With PET-OMAD-S (machine-learned potential), we obtain for In5P2As3 [Cm] a K$_{0}$ of 57 GPa.
Calculations on Zn$_{5}$SSe$_{2}$Te$_{2}$ [I4mm, No. 107] with vdW-DF-C09 yield a near-Fermi-level density of states (DOS, window half-width ≈ 0.2 eV) of 0.167 states/eV per atom.
With DFT-LDA, we obtain for ZnPtSrSi$_{2}$ [F222, No. 22] a near-Fermi-level density of states (DOS, window half-width ≈ 0.4 eV) of 0.357 states/eV per atom.
Calculations on Ga5P3Sb2 [R3m] (+1.6% uniaxial strain along [11-20], other dimensions held) with r2SCAN meta-GGA (remark: without LO-TO splitting) yield a maximum zone-center phonon frequency (no LO-TO splitting) of 360 cm⁻¹.
With HSE06 hybrid DFT, we obtain for AlGa$_{2}$Ir$_{3}$ [P4/mmm, No. 123] (biaxial ε$_{∥}$ = +0.75%, (001) plane) a volume of 14 A^3/atom.
With HISS, we obtain for rhombohedral Re₂SSeTe₂ [R3m] a magnetization M of 0.3 μB per atom.
Calculations on K2InH5 [P4/mmm] with SevenNet-0 (machine-learned potential) yield a formation enthalpy of -0.1 eV/atom.
Calculations on anti-rutile dititanium nitride with PBEsol+DMFT yield a largest lasting magnetic moment of any d shell in the paramagnetic regime of 0.083 μB, a largest equal-time local magnetic moment of any d shell of 1.562 μB and a QP mass enhancement of 1.183.
Calculations on PtIrGe [F-43m, No. 216] with DFT (PBEsol) yield a formation enthalpy of -0.2 eV/atom.
Calculations on ramsdellite titanium(IV) oxide [Pnma, No. 62] (biaxial ε$_{∥}$ = +2.4%, (100) plane) with vdW-DF3-opt1 yield a strain-induced change in total energy of 9.205 meV atom⁻¹ and an avg. in-plane stress (+ = tension) of 5.429 GPa.
With HSE06 hybrid DFT, we obtain for Zn$_{2}$Mo$_{2}$C [P6$_{3}$/mmc, No. 194] a calculated band gap of 0.0 eV.
With HSE06 hybrid DFT, we obtain for SiGe [P6$_{3}$mc, No. 186] (under biaxial strain of +1% in the (10-10) plane, other dimensions fixed) a calculated band gap of 1.0 eV. In the lab, Si0.5Ge0.5 (alloy, amorphous) shows an optical gap of 1.43 eV (film, hydrogenated a-Si,Ge:H, about 50 at.% Ge, magnetron sputtered, Tauc plot).
Calculations on thortveitite-type indium digermanate [C2/m, No. 12] with BEEF-vdW yield a calculated band gap of 1.8 eV. As measured, it has a band gap of 4.43 eV.
With DD-PBE0, we obtain for Al$_{2}$B$_{3}$N$_{5}$ [I-4m2, No. 119] a calculated min. direct gap of 5.150 eV.
With SevenNet-0 (machine-learned potential), we obtain for AlCu$_{2}$Ti [P6$_{3}$/mmc, No. 194] a volume of 14 A^3/atom. As measured, AlCu2Ti (Fm-3m) has a volume of 13.66 Å³/atom (diffraction).
Calculations on TaAsO$_{5}$ [P4/n, No. 85] with HSE12 yield a calculated band gap of 5.9 eV.
With DFT-LDA, we obtain for CaMgScWO6 [Cm] a near-Fermi-level density of states (DOS, window half-width ≈ 0.4 eV) of 0.422 states/eV per atom.
With HSE06+D3(BJ), we obtain for SnHfS$_{3}$Se [Cm, No. 8] a calculated min. direct gap of 1.975 eV.
With MN15-L, we obtain for GaOsNbBe [F-43m, No. 216] a calculated min. direct gap of 0.689 eV.
Calculations on Mg$_{2}$CaBa$_{3}$ [P4/mmm, No. 123] with r2SCAN meta-GGA (remark: doubtful) yield a Drude plasma energy ħω_p along the c axis of 2.335 eV.
With r2SCAN meta-GGA, we obtain for Zn$_{4}$S$_{3}$Se [P-4m2, No. 115] (at p = 16 GPa) a volume of 17 A^3/atom.
Calculations on Pd$_{2}$K$_{4}$S$_{3}$O$_{3}$ [Cm, No. 8] with BLYP (remark: doubtful) yield an effective mass of electrons of 1.42 m_e.
With PET-MAD-S 1.6+D3(BJ) (machine-learned potential), we obtain for rhombohedral molybdenum(IV) sulfide (+2% strain applied along the [1-100] axis) a lowest optical phonon frequency at Γ (imaginary shown as negative) of 259.5 cm⁻¹.
With HSE06 hybrid DFT, we obtain for FeInF$_{6}$ [P-1, No. 2] (-0.5% strain applied along the [11-20] axis) a c-axis lattice parameter of 5.605 Å, a density of 3.967 g cm⁻³, an average distance from each atom to its closest neighbor of 1.950 Å, a shortest F–neighbor distance in the first coordination shell of 1.932 Å and a maximum first-shell F–neighbour separation r$_{max}$ of 2.076 Å.
Calculations on Ga$_{4}$HgSb$_{4}$S [R3m, No. 160] with DFT (PBEsol) yield a volume of 28 A^3/atom.
With DFT (PBEsol), we obtain for Al$_{7}$Nb [P2/m, No. 10] (remark: doubtful) a λ$_{ep}$ of 0.534.
With TPSS, we obtain for Mg$_{2}$Na$_{2}$PSb [P4mm, No. 99] an effective mass of electrons of 0.23 m_e.
Calculations on Zn$_{3}$Mg$_{2}$STe$_{4}$ [R3m, No. 160] (biaxial ε$_{∥}$ = +0.5%, (11-20) plane) with r2SCAN meta-GGA yield a lowest optical phonon frequency at Γ (imaginary shown as negative) of 30.54 cm⁻¹, an average high-frequency dielectric constant of 6.362 and a mean long-wavelength refractive index of 2.522.
With r2SCAN meta-GGA, we obtain for lanthanum yttriate [P-3m1, No. 164] (at p = 5 GPa) a lowest optical phonon frequency at Γ (imaginary shown as negative) of 81.98 cm⁻¹, an average lattice thermal conductivity at 300 K of 5.189 W m-1 K-1, a 300 K lattice thermal conductivity (LTC) transverse to the c axis of 5.178 W m-1 K-1, a c-axis lattice thermal conductivity at 300 K of 5.211 W m-1 K-1 and an average lattice thermal conductivity of the isotopically pure crystal at 300 K of 5.191 W m-1 K-1.
With r2SCAN-L, we obtain for TaW$_{4}$N$_{5}$ [P-6m2, No. 187] a near-Fermi-level density of states (DOS, window half-width ≈ 0.2 eV) of 0.446 states/eV per atom.
With DFT (PBEsol), we obtain for Ir$_{5}$Ta [P2/m, No. 10] a near-Fermi-level density of states (DOS, window half-width ≈ 0.4 eV) of 0.673 states/eV per atom and a maximum phonon frequency at Γ (simulation cell) of 209.4 cm⁻¹.
Calculations on Ga$_{2}$InSbAs$_{4}$ [Pmm2, No. 25] with r2SCAN meta-GGA yield a formation enthalpy of -0.1 eV/atom.